compound, space group, method, result, experiment
boron oxyfluoride, "Amm2, No. 38", r2SCAN+D4, formation energy -2.71 eV per atom, "B3O3F3 (phase not stated): formation enthalpy -2454 kJ/mol (298.15 K, solution calorimetry)"
BiAu3F6, "Im-3m, No. 229", r²SCAN, magnetic moment 0.00 μB per atom, -
gadolinium bismuthide, "Fm-3m, No. 225", r²SCAN, shear modulus 35 GPa; Young's modulus 86 GPa, -
NaZnGe, "P63/mmc, No. 194", r²SCAN, magnetic moment 0.00 μB per atom, -
KPdS2, "C2/m, No. 12", r2SCAN+rVV10, volume 22.6 Å³ per atom, -
Ba2HfO4, "I4/mmm, No. 139", DD-r2SCANH with spin-orbit coupling, excess of the least direct gap over the band gap by DD-r2SCANH 0.14 eV, -
lanthanum sulfide bromide, "P21/c, No. 14", r2SCAN+D4, magnetic moment 0.00 μB per atom, -
Gd6MgSb2, P-62m, GGA-PBE, magnetic moment 5.35 μB per atom, -
CsCuTh(CN2)3, "P63, No. 173", r2SCANh, volume 16.9 Å³ per atom, -
lead fluoride, "P-62m, No. 189", r2SCAN+rVV10, density 8.87 g/cm³; energy above competing phases 14 meV/atom; cohesive energy 4.17 eV/atom, "PbF2 (phase not stated): density 8.24 g/cm³ (293 K, one of two values), cohesive energy 3.51 eV per atom (heats of formation)"
Cs2FeGaS4, "C2/m, No. 12", r²SCAN, magnetic moment 0.00 μB per atom, -
bismuth oxychloride, "P4/ncc, No. 130", r²SCAN, volume 22.0 Å³ per atom, BiOCl (P4/nmm): volume 18.52 Å³/atom (diffraction)
Cu2GaSe2Br, "I-4m2, No. 119", HSE, theoretical band gap 1.21 eV, -
CoCl2·2H2O, "Cmce, No. 64", r²SCAN, magnetic moment 0.00 μB per atom, "CoH4(ClO)2 (C2/m): saturation moment per atom 0.3333 μB (in a saturating field, 4 K, magnetization)"
Mg2IrP, "P63/mmc, No. 194", GGA-PBE, magnetic moment 0.00 μB per atom, -
Cs3TlBr4, I41/amd, r2SCAN+rVV10, density 5.23 g/cm³; energy above competing phases 15 meV/atom; cohesive energy 3.09 eV/atom, -